Computed values

We ran DFT (LDA) on Hg<sub>3</sub>PI<sub>3</sub> [Pm] (in the Hg<sub>3</sub>AsI<sub>3</sub> lattice) and found that its calculated band gap is 0.43 eV. We ran DFT (r2SCAN) on PbGeSeO<sub>6</sub> [P312] (-0.75% uniaxial deformation along [0001]) and found that its calculated band gap is 2.12 eV. When LaPt2Ge2 [I4/mmm] (on the lattice of UPt2Ge2) is calculated with hybrid DFT (HSE06), the calculated band gap is 0.00 eV. In the lab, unstrained LaPt2Ge2 (P21/c) shows a band gap of 0 eV (a metal, no gap). We ran DFT (r2SCAN) on Hg<sub>3</sub>ZnMg<sub>2</sub>Sr<sub>2</sub>Si<sub>4</sub> [Pm] and found that its calculated band gap is 0.00 eV. When C<sub>4</sub>H<sub>4</sub>O<sub>2</sub> [P2<sub>1</sub>] (external pressure of 0.5 GPa) is calculated with DD-r2SCANH, the calculated band gap is 7.11 eV. We ran HSE06+D3(BJ) on PtTi<sub>2</sub>Se<sub>6</sub> [C2/m] (external pressure of 1.5 GPa) and found that its calculated band gap is 0.00 eV. When SnSc<sub>4</sub>SiS<sub>2</sub> [I-4m2] is calculated with hybrid DFT (HSE06), the calculated band gap is 0.00 eV. When Sn<sub>3</sub>TeS<sub>3</sub>Se<sub>2</sub> [P3m1] (in the Pt<sub>3</sub>TeS<sub>3</sub>Se<sub>2</sub> lattice) is calculated with HSE06+D3(BJ), the calculated band gap is 0.00 eV. We ran GW (G0W0@r2SCAN) on C<sub>6</sub>H<sub>8</sub>B<sub>2</sub>O<sub>4</sub> [P-1] (+2.4% biaxial strain parallel to (010)) and found that its calculated band gap is 5.87 eV. When C2H6Cl2SO [P21] (at 4 GPa) is calculated with r2SCAN+D4, the calculated band gap is 2.80 eV. When ordered Mg<sub>0.6</sub>Hg<sub>0.4</sub>Te [I-4m2] is calculated with hybrid DFT (HSE06), the calculated band gap is 1.40 eV. When Ta2O5 [C2/m] (-1.5% biaxial strain in the (010) plane) is calculated with hybrid DFT (HSE06), the calculated band gap is 4.70 eV. When unstrained Ta2O5 (Amm2) is measured, the band gap is 4.0 eV (powder, diffuse reflectance). When Bi<sub>2</sub>SSe<sub>2</sub> [C2/m] (external pressure of 0.5 GPa) is calculated with GW (G0W0@HSE06), the calculated band gap is 1.56 eV. When Ti2V4Pd3 [Fmm2] (+3% shear strain between [010] and [001]) is calculated with r2SCAN+SOC, the calculated band gap is 0.00 eV. We ran DFT (r2SCAN) on CS<sub>14</sub> [R-3m] (+3% biaxial strain parallel to (0001)) and found that its calculated band gap is 2.75 eV. We ran rVV10 on C<sub>14</sub>H<sub>12</sub>N<sub>2</sub>S<sub>4</sub> [P-1] and found that its calculated band gap is 0.68 eV. We ran HSEsol on TiAl<sub>2</sub>MgO<sub>6</sub> [P-3m1] (in the MgAl<sub>2</sub>ZrO<sub>6</sub> lattice) and found that its calculated band gap is 1.40 eV. We ran hybrid DFT (HSE06) on SnPb<sub>3</sub>S<sub>4</sub> [C2/c] (-1% uniaxial deformation along [001]) and found that its calculated band gap is 0.42 eV. When Sc2Hf2CoIrCu2 [P-4m2] is calculated with DFT (r2SCAN), the calculated band gap is 0.00 eV. When Ba2IrPtSe6 [Fm-3m] (at 2 GPa) is calculated with hybrid DFT (HSE06), the calculated band gap is 0.00 eV. When NiHf<sub>2</sub>Si<sub>2</sub> [C2/m] (-1.2% biaxial strain parallel to (001)) is calculated with hybrid DFT (HSE06), the calculated band gap is 0.00 eV. We ran hybrid DFT (HSE06) on Sn<sub>3</sub>Cu<sub>2</sub>AuPd<sub>6</sub> [Pmmm] (-1.5% biaxial strain parallel to (010)) and found that its calculated band gap is 0.00 eV. When HfMnIrSn [F-43m] is calculated with BLYP (remark: doubtful: the gap is so narrow that the bands may be crossed or inverted), the calculated band gap is 0.13 eV. When MoVTi<sub>2</sub>S<sub>8</sub> [Pmm2] is calculated with hybrid DFT (HSE06), the calculated band gap is 0.00 eV.